First-principles data

1. elpasolite Cs2NaInF6: PBE lattice constant a 9.063 Å; vs measured: a = 8.905 Å (diffraction)
2. HfPt2Se6 (space group C2/m): PBE+D3(BJ) lattice constant a 18.53 Å, lattice constant b 3.734 Å, lattice constant c 5.707 Å, density 8.772 g/cm³, mean distance to the nearest neighbour 2.547 Å, β of the conventional cell 91.66 °